Simulation summary

formula  symmetry  case  method  remark  result  expt.
Co3Si  P63/mmc  -  DFT (r2SCAN)  -  lattice parameter a 4.892 Å; lattice parameter c 3.909 Å; calculated density 8.399 g/cm³; average nearest-neighbour interatomic distance 2.411 Å; shortest Co–neighbor distance in the first coordination shell 2.410 Å; longest Co–X distance (X = first-shell neighbor) 2.449 Å  a = 4.98, c = 4.07 Å (powder)
tetragonal MgPbBi2  P4/mmm  -  hybrid DFT (HSE06)  -  calculated energy band gap 0.00 eV  -
MgHgPb2As4  I-4  -  MACE-MPA-0 (machine-learned potential)  -  VRH shear modulus G 9.18 GPa; E_Hill 25.73 GPa; elastic modulus C11 49.58 GPa; elastic modulus C12 38.39 GPa; elastic modulus C13 40.31 GPa; elastic modulus C33 57.08 GPa  -
rhombohedral Ba2LaRuO6  R-3  +1.6% uniaxial strain along [1-100], other dimensions held  DFT (PBEsol)  -  maximum site-projected spin moment 1.504 μ_B; strain-induced change in total energy 2.066 meV atom⁻¹; uniaxial stress σ (positive in tension) 2.947 GPa  unstrained Ba2LaRuO6 (P-1): ordered moment 1.96 μB (powder, for Ru, neutron diffraction)
tetragonal Cd2Hg2ZnSe5  I-4m2  -  DFT (r2SCAN)  doubtful: the gap is so narrow that the bands may be inverted  electron effective mass m* 0.04 m_0  -
HfCrIr6  P4/mmm  -  DFT (PBEsol)  -  B0 325 GPa  -
triclinic Sb4Ta2O11  P-1  -  DFT (r2SCAN)  -  lattice parameter a 6.665 Å; length of lattice vector b 7.555 Å; lattice parameter c 10.09 Å; calculated density 6.819 g/cm³; average nearest-neighbour interatomic distance 1.980 Å; shortest Sb–neighbor distance in the first coordination shell 1.984 Å  -
tetragonal Co2CuIn2  I4/mmm  +2.4% uniaxial strain along [100]  DFT (PBEsol)  -  volume per atom 14.6 Å³/atom  -